Calculated properties

| Compound | Symmetry | System | experimental value | Theory | Remark | ω$_{max}$(Γ) [cm^-1] |
|---|---|---|---|---|---|---|
| Zn$_2$Au$_2$La | #139 | - | - | DFT (PBEsol) | without LO-TO splitting | 165 |
| Zr$_2$Si$_2$TeSe | #99 | (110) biaxial strain, ε = -2% | - | HSE06 hybrid DFT | without LO-TO splitting | 355 |
| 2H-SnS$_2$ | - | (10-10) biaxial strain, ε = +1.6% | unstrained SnS2 (P-3m1): highest zone-centre phonon = 339 cm⁻¹ (single crystal, room-temperature far-infrared reflectivity) | DFT-LDA | without LO-TO splitting | 336 |
| ZnHgTe$_2$ | #122 | external pressure of 3 GPa | - | DFT (PBEsol) | without LO-TO splitting | 205 |
| Sn$_2$WS$_2$Se$_4$ | #156 | - | - | rVV10 | without LO-TO splitting | 313 |
| AgNa$_2$RbO$_2$ | #58 | constrained to the RbNa$_2$AuO$_2$ lattice | - | DFT (PBEsol) | without LO-TO splitting | 567 |
| TiSi3C4 | P3m1 | - | - | DFT (PBEsol) | without LO-TO splitting | 856 |
| Mg2Pb2SnS5 | R3m | -2.4% uniaxial strain along [0001] | - | r2SCAN meta-GGA | without LO-TO splitting | 323 |
| NiAl3 | C2/m | +2% uniaxial strain along [100] | - | r2SCAN meta-GGA | without LO-TO splitting | 408 |
| LiCuGa2Se4 | I-42m | +1% uniaxial strain along [100] | - | HSE06 hybrid DFT | without LO-TO splitting | 371 |
| Zn$_3$BeTe$_4$ | #115 | - | - | r2SCAN meta-GGA | without LO-TO splitting | 455 |
| Zn$_2$SiGeSe$_6$ | #146 | uniaxial [0001] strain of +0.75% | - | rVV10 | without LO-TO splitting | 319 |
| RbCdAs | P4/nmm | - | - | SevenNet-0 (machine-learned potential) | without LO-TO splitting | 124 |
| PdHf | #129 | - | - | DFT (PBEsol) | without LO-TO splitting | 160 |
| CsCl-type InPd | - | uniaxial [110] strain of -1.6% | - | DFT (PBEsol) | without LO-TO splitting | 153 |
| MgCu2HfTe4 | I-42m | -2% biaxial strain in the (001) plane | - | r2SCAN meta-GGA | without LO-TO splitting | 256 |